Simulation summary

With GGA-PBE, we obtain for B2 RuGa a second-order elastic constant C44 of 109.1 GPa, a Poisson's ratio (Voigt–Reuss–Hill average) of 0.303, a longitudinal wave velocity of the polycrystalline aggregate of 5.633 km s⁻¹, a S-wave velocity of the polycrystalline material of 2.997 km s⁻¹ and a Debye temperature derived from elastic moduli of 414.9 K.
Calculations on trigonal tantalum tungsten molybdenum phosphide (TaWMoP3) (P3m1) with SevenNet-0 (machine-learned potential) yield a second-order elastic constant C44 of 101.5 GPa, a Poisson's ratio (Voigt–Reuss–Hill average) of 0.370, a longitudinal wave velocity of the polycrystalline aggregate of 5.468 km s⁻¹, a S-wave velocity of the polycrystalline material of 2.483 km s⁻¹ and a Debye temperature derived from elastic moduli of 337.8 K.
Calculations on cubic platinum (Fm-3m) with r2SCAN meta-GGA yield a second-order elastic constant C44 of 57.75 GPa, a polarization-averaged intraband plasma energy of 8.862 eV, a mean ρ_0 × λ over crystal directions of 3.583 10⁻¹⁶ Ω m², a Poisson's ratio (Voigt–Reuss–Hill average) of 0.411, a longitudinal wave velocity of the polycrystalline aggregate of 4.015 km s⁻¹ and a S-wave velocity of the polycrystalline material of 1.563 km s⁻¹. In experiments on Pt (Fm-3m), the C44 is 76.5 GPa (single crystal, 300 K), the plasma energy is 6.6 eV (300 K, infrared Drude fit), the Poisson's ratio is 0.39 (298 K), the longitudinal speed of sound is 3900 m/s (298 K) and the transverse speed of sound is 1.67 km/s (298 K).
With BLYP, we obtain for CaGeN2 (R-3m) (remark: doubtful: the cell is unstable against strain in DFT) a second-order elastic constant C44 of 6.39 GPa and a Poisson's ratio (Voigt–Reuss–Hill average) of 0.357.